With DFT (LDA), we obtain for Al2CuZr [P4/mmm, No. 123] (remark: without LO-TO splitting) an ω_max(Γ) of 356 cm⁻¹.

With DFT (r2SCAN), we obtain for BaVO2 [R-3m] (remark: not the ground state; without LO-TO splitting) an ω_max(Γ) of 417 cm⁻¹.

With DFT-PBEsol, we obtain for chalcopyrite AgAlTe2 an atomic volume of 29.9 Å^3/atom. In experiments on it, the volume is 29.31 Å³/atom (diffraction).

With DFT-PBEsol, we obtain for Hf5Pt3 [P-4m2, No. 115] (+2% strain applied along the [001] axis) a DOS within ~0.2 eV of E_F of 0.715 states/eV per atom, an energy relative to the unstrained structure of 6.820 meV per atom and a σ_uniaxial (tensile > 0) of 5.678 GPa.

With DFT-PBEsol, we obtain for Al2InN4Sc [P-4m2, No. 115] an enthalpy of formation of -1.10 eV per atom.

Calculations on GeHgO3 [R-3c, No. 167] with rSCAN (remark: doubtful: it includes the strain energy of another functional's geometry) yield an enthalpy of formation of -1.15 eV per atom.

With DFT (r2SCAN), we obtain for Cu6TaVZn4 [I4/mmm, No. 139] (external pressure of 5 GPa) a minimum optical phonon frequency ω_min at the Γ point (imaginary modes negative) of 92.79 cm⁻¹.

With PET-MAD-S 1.6 (machine-learned potential), we obtain for BrFrI2Na2 [Cm, No. 8] an atomic volume of 38.6 Å^3/atom.

Calculations on Nb5Sn [Cmmm, No. 65] with PBEsol+DMFT yield a largest local d moment surviving at long times in the paramagnet of 0.165 Bohr magnetons, a largest instantaneous d-electron local moment of 1.749 Bohr magnetons and a mass enhancement factor of 1.114.

Calculations on PbSn2Te3 [Immm, No. 71] with PET-OMat-S (machine-learned potential) yield an atomic volume of 33.8 Å^3/atom.

With PET-MAD-S 1.6 (machine-learned potential), we obtain for Cu4SSe7Sn2Zn2 [P1, No. 1] (external pressure of 4.5 GPa) an atomic volume of 21.4 Å^3/atom.

Calculations on H6PdPt [R-3, No. 148] ((10-10) biaxial strain, ε = +0.8%) with hybrid DFT (HSE06) yield an atomic volume of 8.8 Å^3/atom.

Calculations on CsH2KS2 [Pm, No. 6] with DFT-PBEsol (remark: without LO-TO splitting) yield an ω_max(Γ) of 2569 cm⁻¹.

Calculations on AlIn2N4Sc [P2/m, No. 10] with TM yield an enthalpy of formation of -0.67 eV per atom.

Calculations on AlGa2N3 [Cmc21, No. 36] with DFT-PBEsol (remark: without LO-TO splitting) yield an ω_max(Γ) of 702 cm⁻¹.

Calculations on gamma′-Co3Ti ((111) biaxial strain, ε = -3.6%) with DFT (LDA) yield a magnetic moment per atom of 0.00 μB/atom.

With HISS, we obtain for Mo3N [P-6m2, No. 187] a calculated band gap of 0.00 eV.

With DFT (LDA), we obtain for CuTa2 [I4/mmm, No. 139] a DOS within ~0.2 eV of E_F of 0.732 states/eV per atom and an average electron speed at the Fermi level of 4.879 10⁵ m/s.

Calculations on Ag4Si [I-42m, No. 121] with DFT-PBEsol yield a DOS within ~0.2 eV of E_F of 0.123 states/eV per atom, a VRH shear modulus G of 28.86 GPa, a polycrystalline Young's modulus (Hill) of 79.25 GPa, an elastic stiffness c11 of 112.2 GPa, an elastic stiffness c12 of 94.46 GPa and an elastic stiffness c13 of 93.16 GPa.

Calculations on double perovskite Ba2O6ScTa with DFT (r2SCAN) yield a static dielectric constant ε_0 of 38.1.

Calculations on AsTi [P-6m2, No. 187] ((0001) biaxial strain, ε_∥ = -3%, ε_⊥ = 0) with HSE12s yield a minimum optical phonon frequency ω_min at the Γ point (imaginary modes negative) of 279.8 cm⁻¹.

Calculations on cubic BaSi2 (ε = +1.5% along [001], all other strain components zero) with vdW-DF3-opt2 (remark: without LO-TO splitting) yield an ω_max(Γ) of 347 cm⁻¹. Experimentally, BaSi2 (orthorhombic, Pnma) has a highest zone-centre phonon of 486 cm⁻¹ (film, Raman microscopy).

Calculations on YZn2Ga [Amm2] with DFT-PBEsol yield a bulk modulus K of 85 GPa.

Calculations on Ga2STe [P63mc, No. 186] (external pressure of 2 GPa) with DFT (LDA) yield a minimum optical phonon frequency ω_min at the Γ point (imaginary modes negative) of 25.53 cm⁻¹.